crystal; space group; observed; functional; remark; atomic volume [Å³ per atom]
tetragonal Mn4Te4Ti; I4/m; -; MACE-MPA-0 (machine-learned potential); -; 21
monoclinic ordered Ga0.6Al0.4As0.2P0.6Sb0.2; C2; -; MACE-MPA-0+D3(BJ) (machine-learned potential); -; 22
tetragonal Ga2GeTe; I-42d; -; HSE; -; 27
trigonal HgIInTe; P3m1; -; rVV10; -; 38
Ca4SbTe2Br; Cccm; -; PET-MAD-S 1.6+D3(BJ) (machine-learned potential); -; 31
monoclinic MgNd2O6Ti; P21/c; -; GGA-PBEsol; -; 12
cubic As4Hf4IrRh3; P-43m; -; DFT-LDA; -; 18
HfZrCN; P3m1; -; r²SCAN; -; 12
hexagonal Mn3Nb2Si; P63/mmc; -; GGA-PBEsol; -; 13
orthorhombic As; Imma; As (R-3m): volume = 21.52 Å³/atom (299 K, diffraction); rev-vdW-DF2; -; 22
hexagonal Al2CaPd4Y; P-6m2; -; r²SCAN; -; 19
orthorhombic Bi2CaIn2Sn; Pmc21; -; r²SCAN; -; 31
trigonal Bi2Sr3; P-3m1; -; DFT-LDA; -; 38
tetragonal AsBiLi2Mg2; P-4m2; -; HSE; -; 22
trigonal O6Rh2Sr; P-31m; -; GGA-PBEsol; doubtful; 13
orthorhombic Au2CaSi2; Fmmm; Au2CaSi2 (I4/mmm): volume = 18.70 Å³/atom (diffraction); PET-OMat-S (machine-learned potential); -; 19